crystal	space group	system	functional	remark	result	experimental value
In2O3	Pbcn	(010) surface, 11.0 Å film	PBE0@PBE	-	E<sub>vac</sub> − E<sub>CBM</sub> 5.7 eV	In2O3 (Ia-3): electron affinity = 4.5 eV
(010) ordered CdS<sub>0.25</sub>Se<sub>0.75</sub> surface	Cm	6.5 Å thick film	PBE	-	IP 5.9 eV	-
WSeS	C2/m	neutral Se interstitial, 24-atom cell	GFN1-xTB (tight binding)	-	theoretical largest spacing between adjacent energy levels near the Fermi level 0.892 eV; theoretical electronic gap between occupied and empty levels 0.892 eV	WSeS (P3m1): optical gap = 1.9 eV (film, 1 layer, 0 K, photoluminescence)
AlO<sub>6</sub>ScY<sub>2</sub>	R3	-	PBEsol	-	bulk modulus B<sub>0</sub> 154 GPa	-
(0001) alpha-quartz silica surface	-	5.4 Å thick film	PBE+D3(BJ)	-	E<sub>vac</sub> − E<sub>CBM</sub> 4.3 eV	SiO2 (phase not stated): electron affinity = 0.9 eV
ilmenite sodium antimonate	R-3	-	WC	-	theoretical band-gap energy 3.0 eV	band gap = 3.6 eV (ilmenite)
BN	Fmm2	sheet, 2 layers	TPSS	-	IP 5.7 eV	-
gallane	Fd-3m	-	PET-OMat-S (machine-learned potential)	-	volume 13 Å³ per atom	-
TiPd2Ag	Pmmn	(100) surface, 4.6 Å film	PBE	-	surface energy per unit area 1.2 J/m^2	-
AgFePt<sub>2</sub>	C2/m	-	MACE-MPA-0 (machine-learned potential)	-	volume 15 Å³ per atom	-
cubic perovskite Cl<sub>3</sub>CsHg	-	-	RPBE	doubtful	modulus of rigidity (Hill average) 13.15 GPa; modulus of elasticity (Hill average) 35.04 GPa; C<sub>11</sub> 58.36 GPa; C<sub>12</sub> 23.12 GPa; C<sub>44</sub> 10.79 GPa; Poisson's ratio (Voigt–Reuss–Hill average) 0.333	-
K2SiO3	Cmcm	-	SevenNet-0+D3(BJ) (machine-learned potential)	-	volume 14 Å³ per atom	K2SiO3 (P21/c): volume = 16.80 Å³/atom (diffraction)
CuO<sub>2</sub>Sn	P4mm	atomically thin sheet, layer number N = 1	SevenNet-l3i5 (machine-learned potential)	doubtful: it includes the strain energy of another functional's geometry	formation energy -0.8 eV atom⁻¹	-
Sb<sub>2</sub>Se<sub>2</sub>Te	R-3m	-	HSE06	-	theoretical smallest direct gap 0.397 eV	-
carobbiite (potassium fluoride)	-	(001) face, 10.8 Å thick film	PBE+D4	-	surface energy per unit area 0.2 J/m^2	-
ordered CdS<sub>0.5</sub>Te<sub>0.5</sub>	P-4m2	-	PET-OMat-S+D3(BJ) (machine-learned potential)	-	bulk modulus B<sub>0</sub> 48 GPa	-